Compound  Symmetry  Functional  Remark  Energy of formation [eV per atom]  experiment
Ni7Ge  Pmm2  r2SCAN  doubtful  -0.07  -
beta-nickel oxalate  -  LDA  doubtful: it includes the strain energy of another functional's geometry  -1.19  formation enthalpy -855.1 kJ/mol (powder)
Nb2Fe3Sn2  R3m  AM05  -  -0.21  -
HfZr3Ti3Mg  P3m1  PBEsol  -  0.08  -
Zr3SSe2Te3  P3m1  r2SCAN+rVV10  -  -1.36  -
InLaS2  R-3m  r2SCAN  -  -0.90  -
perfluoropentacene  C2/m  SCAN+rVV10  doubtful: it includes the strain energy of another functional's geometry  -0.62  -
carbon dioxide  R-3c  HSE06+D3(BJ)  doubtful: it includes the strain energy of another functional's geometry  -1.34  -
C26H20N2O4Se4  C2/c  optB88-vdW  doubtful: it includes the strain energy of another functional's geometry  -0.11  -
Cs2PtAs2  Cmcm  PBEsol  -  -0.51  -
Ta2WTiSe8  P-6m2  LDA  doubtful: it includes the strain energy of another functional's geometry  -0.78  -
PtCo3Al4  P4/mmm  rSCAN  doubtful: it includes the strain energy of another functional's geometry  -0.66  -